Calculated properties

PBE+D3 run on zinc-blende AlAs (F-43m) finished: atomic volume = 23.1 Å3/atom [expt.: volume = 22.67 Å³/atom (diffraction)]
DFT (r2SCAN) run on AlB2N2P (No. 156), -0.75% (0001) biaxial strain finished: theoretical VBM–CBM gap = 0.15 eV
DFT (PBEsol) run on alpha-Sn finished: atomic volume = 35.0 Å3/atom [expt.: volume = 34.19 Å³/atom (diffraction)]
MACE-MPA-0 (machine-learned potential) run on ScGaAl2N4 (No. 111), +1.2% (001) biaxial strain finished: atomic volume = 12.0 Å3/atom
DFT (PBE) run on HfTiN2 (No. 187), in the HfZrN2 lattice (remark: doubtful) finished: average band velocity magnitude at E_F = 3.628 10⁵ m/s
revPBE run on delta′-NbN, under an applied pressure of 8 GPa finished: atomic volume = 10.6 Å3/atom [expt.: NbN (P63/mmc) at ambient pressure: volume = 10.55 Å³/atom (diffraction)]
WC run on WTiC2 (No. 187), in the WMoC2 lattice finished: theoretical VBM–CBM gap = 0.00 eV
DFT-LDA run on cubic BaCl2 finished: theoretical VBM–CBM gap = 5.37 eV